At the HSE level, GaPt6Sc (space group P4/mmm) shows a lowest q = 0 optical phonon frequency ν_opt (minus sign if imaginary) of 79.00 cm⁻¹.

According to MACE-MPA-0 (machine-learned potential), Ta3Fe5 (space group R32) (remark: without LO-TO splitting) has an ω_max(Γ) of 192 cm⁻¹.

At the GGA-PBEsol level, Ni3Pt3TiHf (space group Fmmm) (at 6 GPa) shows a near-Fermi-level density of states (DOS, window half-width ≈ 0.4 eV) of 0.488 states/eV per atom.

According to optB88-vdW, Ti2S3Te (space group P3m1) (at 4 GPa) has a near-Fermi-level density of states (DOS, window half-width ≈ 0.2 eV) of 0.366 states/eV per atom.

According to HSE06+D3, C6Cl6 (space group P21/c) (remark: doubtful) has a directionally averaged hole effective mass (harmonic mean) of 2.357 mₑ.

At the GGA-PBEsol level, ScYCs2Se4 (space group P-3m1) (remark: without LO-TO splitting) shows an ω_max(Γ) of 260 cm⁻¹.

At the LDA (VWN) level, ZrNb2TaS8 (space group P-6m2) shows a computed energy band gap of 0.00 eV.

At the HSE12s level, SnAlZnSc (space group Pmmm) shows a near-Fermi-level density of states (DOS, window half-width ≈ 0.2 eV) of 0.395 states/eV per atom, an average band velocity magnitude at EF of 6.100 10⁵ m/s, an isotropic shear modulus μ (Hill approximation) of 41.64 GPa, a Hill Young's modulus EH of 105.5 GPa, a Poisson's ratio (Voigt–Reuss–Hill average) of 0.267 and a longitudinal acoustic velocity (polycrystalline average) of 4.837 km s⁻¹.

According to PBEsol+DMFT, Zn3Au4Mn (space group I4/mmm) has a computed energy band gap of 0.00 eV.

At the PBEsol+SOC level, Cu2Cr (space group I4/mmm) shows a computed energy band gap of 0.00 eV.

According to HSE, Ni2PdCu3Fe6 (space group P4/mmm) (-1.5% biaxial strain in the (001) plane) has a near-Fermi-level density of states (DOS, window half-width ≈ 0.4 eV) of 0.407 states/eV per atom, a spin polarization near EF of -46.86 % and a largest atomic spin magnetic moment of 3.230 Bohr magnetons.

At the PET-OMat-S (machine-learned potential) level, Cu2Ni7 (space group P-31m) shows an enthalpy of formation of 0.02 eV per atom.

According to r²SCAN+rVV10, PtMo2VS8 (space group P2/m) has a cell volume per atom of 18.2 Å^3/atom.

At the r²SCAN level, IrB (space group Cmcm) (-1.5% biaxial strain in the (010) plane) shows a first-shell B bond distance (max.) of 2.282 Å and an ε⊥ (normal to the (010) plane) of 1.287 %.

At the PET-OMAD-S (machine-learned potential) level, Sr2IrPt3Al4 (space group P-4m2) shows an elastic constant C44 of 41.95 GPa, a Poisson's ratio (Voigt–Reuss–Hill average) of 0.341, a longitudinal acoustic velocity (polycrystalline average) of 4.094 km s⁻¹, an isotropic aggregate VS of 2.013 km s⁻¹ and a Debye characteristic temperature from elastic data of 252.1 K.

At the HSE06+D3 level, C34H44 (space group P-1) shows a lattice parameter along the a axis of 5.346 Å, a b of 8.503 Å, a unit cell dimension c of 14.92 Å, a mass per unit volume of 1.167 g/cc, an average nearest-neighbor distance of 1.128 Å and a shortest bond length from C to its first coordination sphere of 1.080 Å. When it is measured, a = 5.392, b = 8.66, c = 15.19 Å (single crystal, 223.2 K, single-crystal X-ray diffraction, on the paper's own axes).

According to WC, Cd2Mg2TeSe3 (space group Pm) has an electron effective mass of 0.12 mₑ.

At the PET-MAD-S 1.6 (machine-learned potential) level, ordered ZnS0.25Se0.75 (space group Pc) shows an enthalpy of formation of -0.90 eV per atom.

At the M05-2X level, C7H5Br2NO2 (space group P-1) (-1% uniaxial strain along [010]) shows a computed energy band gap of 6.40 eV.

At the HSEsol level, LuCaSi2 (space group Amm2) shows a near-Fermi-level density of states (DOS, window half-width ≈ 0.2 eV) of 0.409 states/eV per atom and an average band velocity magnitude at EF of 5.020 10⁵ m/s.

At the PBEsol+SOC level, PdCo2Fe (space group P4/mmm) (on the lattice of FeCo2Ni) shows a magnetic moment of 1.48 Bohr magnetons per atom.

At the TPSS level, Ga4CO4 (space group Cmc21) shows an enthalpy of formation of -1.41 eV per atom.

According to GGA-PBEsol, TaLu2LaO7 (space group Cmcm) has an enthalpy of formation of -3.49 eV per atom.

According to SCAN0, rhombohedral GaLaO3 (at 3 GPa) has a computed energy band gap of 6.87 eV. In experiments on GaLaO3 (Pnma) at ambient pressure, the band gap is 4.4 eV.